Simulation summary

PBE run on CuPt-ordered In₂AsSb, (112̄0) slab, 4.5 Å thick film finished: ionization energy = 4.95 eV
PBE+D3(BJ) run on Ga₂In₂Se₃Te [P3m1], Sn_Ga (site 2 of 2), 1 out of 8 finished: energy of substitution = 0.91 eV
MACE-MPA-0 (machine-learned potential) run on Ti₂SiGe [Pmn2₁], (100) slab, 5.5 Å thick film finished: surface energy = 1.71 J/m2
r2SCAN run on Li2SiO3 [Cmc21], neutral Si vacancy, 36-atom cell finished: avg. 1NN radial relaxation around the defect (+ outward, − inward) = -0.144 Å, displacement d_max of the most displaced host atom = 0.772 Å
PBEsol run on Co₃La₂ [Cmce] finished: a-axis lattice constant = 4.710 Å, lattice constant b = 10.12 Å, lattice constant c = 7.588 Å [observed: a = 4.853, b = 10.35, c = 7.801 Å (diffraction, on the paper's own axes)]
LDA run on NbHfCN [R3m], neutral V_C, 28 atoms per supercell finished: DOS near EF (about ±0.4 eV) = 0.367 states/eV per atom
HSE06 run on ScInN2 [C2/m] finished: calculated width of the largest electronic gap close to EF = 2.593 eV, calculated highest occupied to lowest unoccupied eigenvalue gap = 2.593 eV
PBEsol run on AlGaN₂ [Pmc2₁], Hg_Ga, 1 out of 8 finished: total spin moment ms of the cell = 0.999 Bohr magnetons, highest spin magnetic moment among all atomic sites = 0.157 Bohr magnetons